ordered Ru2Si0.5Ge0.5 (space group P-6m2, #187), on the lattice of Co4SiGe; DFT-PBE; average DOS within approximately ±0.2 eV of the Fermi level: 1.084 states/eV per atom
MgCuZn (space group Imma, #74); DFT-PBEsol; atomic volume: 14.7 Å^3/atom
TiNbWN3 (space group P3m1, #156); SevenNet-0 (machine-learned potential); atomic volume: 10.4 Å^3/atom
PtMoS4, 2D form; DFT-PBEsol; average DOS within approximately ±0.2 eV of the Fermi level: 0.783 states/eV per atom
BiInS2Te (space group Imm2, #44); DFT (LDA); hole conductivity effective mass (directional harmonic mean): 1.270 m_e
ordered Sc0.75In0.25N (space group R-3m, #166); DFT-PBE; computed bandgap energy: 0.69 eV
Sr6SnGeO2 (space group Pmma, #51), Pmma order with 67% unlike pairs; DFT-PBEsol; energy relative to the Imm2 ordering: -0.353 meV/atom
ordered In0.5Al0.5P (space group P-4m2, #115), -1.5% biaxial strain in the (001) plane; GW (G₀W₀@PBE); computed minimum direct band gap: 2.465 eV; vs measured: In0.5Al0.5P (zincblende random alloy, F-43m): smallest direct gap 2.6 eV (film, low-temperature optical absorption)
CaTi2GeO6 (space group Fm-3m); DFT (LDA); computed minimum direct band gap: 1.843 eV
NiAs-type MnSb (space group P63/mmc); DFT-PBE; minimum optical phonon frequency ω_min at the Γ point (imaginary modes negative): 113.6 1/cm
WMo2N3 (space group P-3m1, #164), +2% uniaxial strain along [0001], other dimensions held; DFT-PBE; average DOS within approximately ±0.4 eV of the Fermi level: 0.502 states/eV per atom
Ti6Ni7Ga16 (space group Fm-3m), at 1.5 GPa; DFT (LDA); average DOS within approximately ±0.4 eV of the Fermi level: 0.431 states/eV per atom
KScCd2F8 (space group Cm); DFT-HSE06; computed bandgap energy: 5.66 eV
Sn4AsF4Cl (space group Cm), +3% biaxial strain in the (010) plane, other dimensions held; HSE06@PBE; computed minimum direct band gap: 1.260 eV
LiTa3O8 (space group Pmmn, #59); DFT-PBEsol; hole conductivity effective mass (directional harmonic mean): 2.253 m_e
BaSrPt10 (space group P6/mmm); DFT-PBE; lattice parameter a: 5.537 Å; c lattice constant: 8.767 Å; mass density: 15.52 g/cm3; mean NN distance: 2.789 Å; smallest first-neighbour distance of barium: 3.197 Å; longest center-to-vertex distance in the Ba coordination polyhedron: 3.537 Å